- trigonal WTa3Se6Te2 in #156: rev-vdW-DF2 ΔEf -0.59 eV atom⁻¹
- VNiSi in F-43m: DFT-PBEsol (remark: without LO-TO splitting) highest phonon wavenumber at q = 0 (without LO–TO splitting) 338 cm^-1
- orthorhombic LuScInN3 in #44: PET-MAD-S 1.6+D3(BJ) (machine-learned potential) B0 184 GPa
- SnPtS4, sheet: DFT-PBE calculated smallest valence-to-conduction band gap at the same k-point 1.797 eV
- tetragonal Rb2KCrF7 in #127: DFT (r2SCAN) largest atomic spin magnetic moment 1.960 Bohr magnetons
- hexagonal close-packed Zr: DFT-PBEsol (ρλ)_ab 14.97 10⁻¹⁶ Ω m², ρλ figure of merit for c-axis transport 9.709 10⁻¹⁶ Ω m²
- hexagonal Zr5SiSn3 in #193: SevenNet-l3i5 (machine-learned potential) ΔEf -0.72 eV atom⁻¹
- Nb2S5 in I4/mmm: MACE-MPA-0 (machine-learned potential) Hill-averaged shear modulus GH 11.52 GPa, VRH-averaged elastic modulus E 32.03 GPa, total energy with respect to the C2/m structure 183.6 meV/atom, Poisson's ratio (Voigt–Reuss–Hill average) 0.391, isotropic aggregate VP 5.250 km/s, aggregate shear-wave velocity VS 2.225 km/s
- hexagonal AlN in #187: DFT (LDA) (remark: doubtful) direction-averaged hole mass mh (harmonic mean) 0.366 m0
- trigonal TiTa2WCo8 in #156: DFT-PBEsol mean atomic volume 11.9 Å³/atom
- monoclinic Al6AsP2Sb3 in #8, uniaxial [001] strain of +1.6%: optB88-vdW (remark: doubtful: it includes the strain energy of another functional's geometry) strain energy 1.987 meV/atom
- cubic Cs2GeCl6 in #225: DFT (r2SCAN) mean atomic volume 30.5 Å³/atom [observed: volume = 29.56 Å³/atom (diffraction)]
- hexagonal ReAsF in #187: PBE+D3(BJ) mean atomic volume 14.7 Å³/atom
- rhombohedral FeCl2 in #166: r2SCAN+rVV10 N(E) within ~0.2 eV of EF 0.697 states/eV per atom, mean magnitude of the group velocity on the Fermi surface 1.677 10⁵ m/s, spin polarization around the Fermi energy -100 %, largest atomic spin magnetic moment 3.608 Bohr magnetons [observed: ordered moment = 4.5 μB (rhombohedral, for Fe, neutron diffraction)]
- Cs3Rb2Br2I3 in I4/mmm: DFT-PBEsol direction-averaged hole mass mh (harmonic mean) 1.082 m0, Hill-averaged shear modulus GH 5.15 GPa, VRH-averaged elastic modulus E 13.39 GPa, elastic stiffness coefficient c11 17.96 GPa, elastic stiffness coefficient c12 12.57 GPa
- Sb2Se2Te in R-3m, +2% biaxial strain in the (0001) plane, other dimensions held: PBE+D3(BJ) (remark: without LO-TO splitting) highest phonon wavenumber at q = 0 (without LO–TO splitting) 183 cm^-1